formula	symmetry	case	functional	remark	result	experiment
Ba1 O6 Pb1 Sn2	I4mm, No. 107	keeping the BaPbTi2O6 lattice	PBEsol	-	calculated minimum direct energy gap 2.386 eV	-
O4 Ti1 W1	Cmmm, No. 65	-	CHGNet 0.3.0 (machine-learned potential)	doubtful: it relaxed to a cell whose proportions differ from the given one's by over 8%; without LO-TO splitting	highest optical phonon frequency at Γ 494 cm-1	-
ordered Ge1.5Si1.5N4	R-3m, No. 166	-	PBE	-	directional harmonic mean hole mass ⟨1/m_h*⟩⁻¹ 0.652 m_e	-
4H-SiC	-	P = 10 GPa	PET-MAD-S 1.6 (machine-learned potential)	-	wavenumber of the lowest-lying optical phonon at the Brillouin zone centre (negative if imaginary) 191.7 cm-1	-
ordered Zr0.5Ti0.5Si0.5Ge0.5	Pmm2, No. 25	+1.5% [100] uniaxial strain	PBEsol	-	volume per atom 17 Å³ per atom	-
O6 Si2 Sn1	C222, No. 21	-	HSE03	-	calculated band gap 4.9 eV	-
Al5 B3 N8	Pm, No. 6	-	PBEsol	-	aggregate compressional wave velocity V_P 11.18 km/s; transverse acoustic velocity v_T in polycrystalline form 6.316 km/s; elastic Debye temperature θ_D 1018 K	-
Al1 Ni1	C2/m, No. 12	biaxially strained by +2% in the (010) plane, cell otherwise fixed	EAM (force field)	-	energy relative to the unstrained structure 11.57 meV/atom; avg. in-plane stress (+ = tension) 7.272 GPa	-
As1 Li1 Mn1 O4	Pnma, No. 62	-0.5% [001] uniaxial strain	PET-OMat-S (machine-learned potential)	not the ground state	volume per atom 12 Å³ per atom	-
Si2 Ti2 Y1	P-3m1, No. 164	-	PET-OMat-S (machine-learned potential)	without LO-TO splitting	highest optical phonon frequency at Γ 336 cm-1	-
ordered In0.5Ga0.5P0.75As0.25	R3m, No. 160	+3% [0001] uniaxial strain	r2SCAN	-	energy relative to the unstrained structure 8.618 meV/atom; uniaxial stress (tension positive) 3.962 GPa	-
AlB3P4	Imm2	-	PBE+D3(BJ)	-	enthalpy of formation 0.2 eV atom⁻¹	-
Cd3 Pb3 S5 Se1	P3m1, No. 156	-	PBEsol	-	directional harmonic mean hole mass ⟨1/m_h*⟩⁻¹ 1.111 m_e	-
Mo1 S9 W2	Cmmm, No. 65	-	TPSS	-	mean density of states in a window of roughly ±0.4 eV centred on E_F 0.592 states/eV per atom	-
Ba4 O12 Sn1 Zr3	P4/mmm, No. 123	-	PBEsol	-	volume per atom 14 Å³ per atom	-
Al3 Ir1	P-6m2, No. 187	-	PET-OMAD-S (machine-learned potential)	-	arithmetic mean of the Voigt and Reuss shear moduli 35.77 GPa; Young's modulus E in the Hill approximation 97.13 GPa; relative total energy (Pmm2 phase taken as zero) 184.1 meV/atom; ν (Hill average) 0.358; aggregate compressional wave velocity V_P 4.661 km/s; transverse acoustic velocity v_T in polycrystalline form 2.194 km/s	-
Co1 Ge2 Ni3 Si2	Pm, No. 6	ε_biax = -2.25% in the (001) plane	LDA	-	calculated band gap 0.0 eV	-
Co3NiSi8	Cmmm	-	RPBE	-	mean density of states in a window of roughly ±0.4 eV centred on E_F 0.284 states/eV per atom	-
Al2 Mo1 Ti1	Pmmm, No. 47	-	MACE-MPA-0 (machine-learned potential)	-	enthalpy of formation -0.3 eV atom⁻¹	-
Mo5 N6 Ta1	C2/m, No. 12	ε_biax = +1% in the (001) plane	MACE-MPA-0 (machine-learned potential)	-	energy relative to the unstrained structure 4.420 meV/atom; avg. in-plane stress (+ = tension) 6.762 GPa	-
Cr1 Cu1 S2	R3m, No. 160	-	r2SCAN	-	volume per atom 16 Å³ per atom	volume = 16.35 Å³/atom (diffraction)
C2 Mg1 Na2 O6	R-3, No. 148	P = 7.5 GPa	PBEsol	doubtful	directional harmonic mean hole mass ⟨1/m_h*⟩⁻¹ 5.805 m_e	-
In2NP	P3m1	-	r2SCAN	without LO-TO splitting	highest optical phonon frequency at Γ 497 cm-1	-
As1 Ga2 In2 N3	Pmm2, No. 25	-	GFN1-xTB (tight binding)	-	bulk modulus 77 GPa	-